| compound | symmetry | system | functional | average volume per atom [A^3/atom] | measured |
|---|---|---|---|---|---|
| LaAuSe2 | Pbcm | - | r2SCAN | 25.3 | - |
| tetragonal KCuMnSe2 | I-4m2 | - | r²SCAN+rVV10 | 22.3 | - |
| LaCoGe2 | R-3m | - | r2SCAN | 19.3 | - |
| trigonal Sr2ThS3 | P-3m1 | - | PBEsol | 24.8 | - |
| RaBa3N | Cmcm | - | PBEsol | 49.1 | - |
| CaGaF5 | C2/c | - | r2SCAN | 14.0 | - |
| tetragonal YPt2B2C | I4/mmm | - | PBE | 13.0 | - |
| stishovite-type BeF2 | - | NSP calculation | r²SCAN+U | 7.5 | BeF2 (P6222): volume = 12.43 Å³/atom (diffraction) |
| monoclinic LuAlF6 | P21/c | - | r2SCAN | 14.4 | - |
| monoclinic NaTaSeF4 | Pm | - | r²SCAN+rVV10 | 17.6 | - |
| rhombohedral Bi2Te3 | - | - | r²SCAN+D3 | 35.0 | volume = 33.87 Å³/atom (diffraction) |
| tetragonal TlAlCl4 | I41/a | - | r2SCAN | 29.5 | - |